Computed values

## NiCu2Be in P4/mmm
MACE-MPA-0 (machine-learned potential) results
volume per atom: 10.7 Å^3/atom

## CdZnSSe in P3m1, at a pressure of 4 GPa
DFT (PBE) results
computed minimum vertical band gap: 0.716 eV
experiment: Cd0.5Zn0.5S0.5Se0.5 (wurtzite, P63mc): band gap 2.43 eV (film, 300 K, optical transmission)

## NbVN2 in P-6m2
DFT (r2SCAN) results
D(E) averaged from about 0.4 eV below to about 0.4 eV above E_F: 0.269 states/eV per atom

## Bi2Te2Se, ultrathin sheet, +0.8% equibiaxial in-plane strain
DFT-LDA results
electron affinity: 4.87 eV

## Nd2NiO4 in I4/mmm
DFT (PBE) results
remark: not the ground state
magnetic moment per atom: 0.99 μB per atom

## YGaTe2H2 in Pmm2
DFT (PBE) results
volume per atom: 20.8 Å^3/atom

## Na4RuPtSb4 in C2/m, +2.25% uniaxial strain along [010]
BLYP results
D(E) averaged from about 0.2 eV below to about 0.2 eV above E_F: 0.465 states/eV per atom

## MgB2ZrO6 in R-3, -2.25% biaxial strain in the (0001) plane, other dimensions held
DFT (PBEsol) results
mean NN distance: 1.513 Å
minimum first-shell coordination distance d_min of Zr: 2.084 Å
largest Zr–ligand distance in the first coordination shell: 2.084 Å

## Ge2BiSbSe5 in R3m, (0001) plane strained biaxially by +0.5%
rev-vdW-DF2 results
energy difference ΔE with respect to the unstrained lattice: 0.203 meV atom⁻¹
average in-plane stress (σ_xx + σ_yy)/2 (tensile > 0): 0.432 GPa

## W2Ta2SeTe7 in Pm
rev-vdW-DF2 results
volume per atom: 25.5 Å^3/atom

## HfSi7C8 in R3m
DFT (r2SCAN) results
conduction-band effective mass: 0.51 m₀

## PbBi2Se4, ultrathin sheet, uniaxial strain of +3% in the sheet plane, transverse to the shortest primitive vector, no Poisson relaxation
WC results
electron affinity: 5.31 eV

## CdHgSSe in P3m1
DFT (PBE) results
remark: doubtful
elastic modulus C44: 12.29 GPa
Poisson's ratio ν_H in the Hill approximation: 0.363
polycrystalline longitudinal sound velocity: 3.260 km s⁻¹
polycrystalline transverse sound velocity: 1.513 km s⁻¹
elastic Debye temperature θ_D: 166.2 K

## GaTe, sheet
PBE+D3(BJ) results
ionization energy: 5.32 eV

## TiTa2Nb2Ru5 in P4/mmm, at a pressure of 7.5 GPa
DFT-LDA results
D(E) averaged from about 0.2 eV below to about 0.2 eV above E_F: 0.894 states/eV per atom

## AlB2-type TaB2 in P6/mmm
DFT (PBEsol) results
volume per atom: 9.1 Å^3/atom
experiment: volume 8.90 Å³/atom (diffraction)

## Mg5ZnO6 in C2/m, (001) plane strained biaxially by +1%
SevenNet-0 (machine-learned potential) results
energy difference ΔE with respect to the unstrained lattice: 1.809 meV atom⁻¹
average in-plane stress (σ_xx + σ_yy)/2 (tensile > 0): 2.952 GPa

## TiIr2PtSi4 in Pm, -3% [010] uniaxial strain
DFT (r2SCAN) results
volume per atom: 15.2 Å^3/atom

## NbWTi2O8 in Cm, (001) plane strained biaxially by -0.5%
DFT (PBEsol) results
D(E) averaged from about 0.4 eV below to about 0.4 eV above E_F: 0.232 states/eV per atom
energy difference ΔE with respect to the unstrained lattice: 0.973 meV atom⁻¹
average in-plane stress (σ_xx + σ_yy)/2 (tensile > 0): -2.293 GPa

## Pb2HgSn2Te5 in P4mm, (001) plane strained biaxially by +2%
DFT (r2SCAN) results
remark: doubtful: the k-mesh, or the interpolation on it, may be too coarse
D(E) averaged from about 0.2 eV below to about 0.2 eV above E_F: 0.315 states/eV per atom
energy difference ΔE with respect to the unstrained lattice: 8.242 meV atom⁻¹
average in-plane stress (σ_xx + σ_yy)/2 (tensile > 0): 1.988 GPa

## InGa2AlO6 in R3, +2.25% shear strain between [0001] and [11-20]
DFT (r2SCAN) results
conduction-band effective mass: 0.27 m₀

## SnTiSe4 in P-3m1
PBE+D3(BJ) results
volume per atom: 23.2 Å^3/atom

## WRe3 in P4/mmm
DFT (PBE) results
remark: doubtful
Fermi velocity averaged over the Fermi surface: 6.240 10⁵ m/s

## tetragonal NbRu
DFT (PBE) results
D(E) averaged from about 0.2 eV below to about 0.2 eV above E_F: 1.194 states/eV per atom
Fermi velocity averaged over the Fermi surface: 4.536 10⁵ m/s

## Ba2FeTaO6 in P4/mmm
PET-OMat-S (machine-learned potential) results
remark: not the ground state
lowest zone-center optical phonon frequency (negative if imaginary): 59.75 cm^-1

## Bi2Se in P-3m1, (10-10) plane strained biaxially by +2%
DFT (r2SCAN) results
volume per atom: 32.4 Å^3/atom

## SnSiO4 in Pmn21, (100) plane strained biaxially by +0.75%
DFT (PBEsol) results
largest Sn–ligand distance in the first coordination shell: 2.102 Å
out-of-plane strain ε_⊥ for the (100) orientation: -0.491 %

## Pb2ZrTiO6 in P4/mmm
DFT (PBEsol) results
remark: without LO-TO splitting
highest phonon wavenumber at q = 0 (without LO–TO splitting): 742 cm^-1

## LuZrPtAu3 in Cm, at 16 GPa
DFT (PBE) results
Fermi-level density of states: 0.343 states/eV per atom

## SbFeO3 in R3c, (0001) plane strained biaxially by +1%
hybrid DFT (HSE06) results
magnetic moment per atom: 0.00 μB per atom

## CoCuGe2 in Pmn21, -1% biaxial strain in the (100) plane
PW91 results
D(E) averaged from about 0.2 eV below to about 0.2 eV above E_F: 0.384 states/eV per atom

## Au3Cu5Sb8 in P-3m1
SevenNet-0 (machine-learned potential) results
G_VRH: 11.90 GPa
VRH Young's modulus: 34.07 GPa
elastic modulus C11: 100.8 GPa
elastic modulus C12: 79.74 GPa
elastic modulus C13: 69.94 GPa
elastic modulus C33: 100.8 GPa